Computed values

According to GGA-PBEsol, GaSbTe3 [P21/m, monoclinic] (remark: without LO-TO splitting) has an ω_max(Γ) of 188 1/cm.
At the PBE0 level, pyrite-type silicon(IV) oxide (remark: without LO-TO splitting) shows an ω_max(Γ) of 844 1/cm. As measured, SiO2 (P42/mnm) has a highest zone-centre phonon of 966.2 cm⁻¹ (Raman).
At the PET-MAD-S 1.6 (machine-learned potential) level, ordered In2Se2.5S0.5 [Pm, monoclinic] (in the Sc4Se5S lattice) (remark: without LO-TO splitting) shows an ω_max(Γ) of 307 1/cm.
At the PET-MAD-S 1.6 (machine-learned potential) level, KGaPo2 [I4/mcm, tetragonal] (remark: without LO-TO splitting) shows an ω_max(Γ) of 213 1/cm.